compound, symmetry, case, measured, theory, remark, result
RuTl₂Cl₂Br₄, C2/m, "(010) biaxial strain, ε = -2.25%", -, r2SCAN, -, magnetic moment 0.22 μB per atom
ordered Ni₃Si₀.₅Ge₀.₅, I4/mmm, -, -, PBEsol, -, density of states within about 0.4 eV of the Fermi level 0.657 states/eV per atom
C₁₈H₁₈Cl₂N₂O₂, P1̄, "(010)-plane biaxial strain: -3%, cell clamped out of plane", -, HSE06+D3(BJ), -, calculated band gap 3.62 eV
C4H12CuN2O4, P21/c, at 2 GPa, "C4H12CuN2O4 (P21/c) at ambient pressure: volume = 8.71 Å³/atom (295 K, diffraction)", r²SCAN+D3(BJ), -, volume 7.5 Å³ per atom
NbHf₂ScO₈, I4̄m2, -, -, mBJ, -, electron effective mass 1.44 electron masses
3R-GaAgO₂, -, "(0001)-plane biaxial strain: +2.25%, cell clamped out of plane", -, MVS, doubtful, hole mass (harmonic mean over directions) 1.172 m_e
Ni2In-type BaF₂, -, 16 GPa, "BaF2 (fluorite, Fm-3m) at ambient pressure: density = 4.88 g/cm³ (single crystal, theoretical (X-ray) density)", r2SCAN, -, lattice constant a 4.248 Å; lattice constant c 5.446 Å; density 6.841 g/cm³; mean distance to the nearest neighbour 2.543 Å; shortest distance from Ba to its first shell of neighbours 2.453 Å; longest distance from Ba to its first shell of neighbours 2.453 Å
C6H9N3S2, P21, -3% biaxial strain in the (001) plane, -, rVV10, -, lattice constant a 5.877 Å; lattice constant b 7.190 Å; lattice constant c 10.32 Å; density 1.428 g/cm³; mean distance to the nearest neighbour 1.186 Å; shortest distance from C to its first shell of neighbours 1.084 Å